Calculated properties

In the lab, ZnTiO3 (R-3) shows a band gap of 3.1 eV. We ran hybrid DFT (HSE06) on ilmenite-type ZnTiO3 in R-3 and found that its theoretical bandgap energy is 4.8 eV.
As measured, P3N5 (amorphous) has an optical gap of 5.1 eV (film, approximate value). We ran DFT (r2SCAN) on the (100) surface of gamma-triphosphorus pentanitride (3.9 Å slab) (remark: doubtful: the gap is so narrow that the bands may be crossed or inverted) and found that its theoretical bandgap energy is 0.1 eV.
We ran DFT (PBEsol) on the (100) surface of tetragonal Sr$_2$ZrTiO$_6$ in I4/m (8.4 Å slab) and found that its theoretical bandgap energy is 3.0 eV.
As measured, bulk RuB2 (Pmmn) has a band gap of 0 eV (a metal, no gap). We ran rVV10 on the (100) surface of RuB2 in Pmmn (4.3 Å film) and found that its theoretical bandgap energy is 0.0 eV.
In experiments on RbH (Fm-3m), the optical gap is 4.91 eV (at an unstated temperature, by optical transmission). We ran HSE06@PBE on rock salt rubidium hydride and found that its theoretical bandgap energy is 3.8 eV.
We ran PW91 on the (11$\bar{2}$0) surface of trigonal ordered Ge$_{0.75}$Si$_{0.25}$ in P3m1 (slab thickness 7.9 Å, H-passivated) and found that its theoretical bandgap energy is 1.4 eV.
We ran DFT (PBE) on tetragonal Na$_2$AgCuI$_4$ in P$\bar{4}$2m and found that its theoretical bandgap energy is 1.8 eV.
We ran DFT (PBE) on the (010) surface of monoclinic ordered Sb$_2$Se$_{0.5}$Te$_{2.5}$ in Cm (8.5 Å slab) and found that its theoretical bandgap energy is 0.9 eV.
When monoclinic CaMgH$_4$ in P2$_1$/m is calculated with r²SCAN+D4, the theoretical bandgap energy is 2.8 eV.
We ran DFT (PBEsol) on the (010) surface of monoclinic ordered ZnS$_{0.5}$Se$_{0.5}$ in Cm (5.8 Å slab) and found that its theoretical bandgap energy is 2.1 eV.
When trigonal Ti$_4$S$_4$Te$_3$Se in P3m1 is calculated with DFT-LDA, the theoretical bandgap energy is 0.0 eV.
We ran DFT-LDA on orthorhombic TiSnF$_8$ in Cmmm and found that its theoretical bandgap energy is 3.6 eV.
We ran HSE06@PBE on orthorhombic Ga$_2$AlP$_3$ in Imm2 and found that its theoretical bandgap energy is 2.3 eV.
When CuCl (zincblende, F-43m) is measured, the band gap is 3.4 eV. When wurtzite copper(I) chloride in P6$_3$mc is calculated with hybrid DFT (HSE06), the theoretical bandgap energy is 2.5 eV.
We ran HSE06@PBE on the (100) surface of orthorhombic Ga$_2$AlAs$_3$ in Imm2 (10.0 Å slab) and found that its theoretical bandgap energy is 1.4 eV.
As measured, bulk B2O3 (α, hexagonal, P3121) has a band gap of 9.0 eV. We ran rev-vdW-DF2 on a sheet of B2O3 in R-3c (4 layers) and found that its theoretical bandgap energy is 4.7 eV.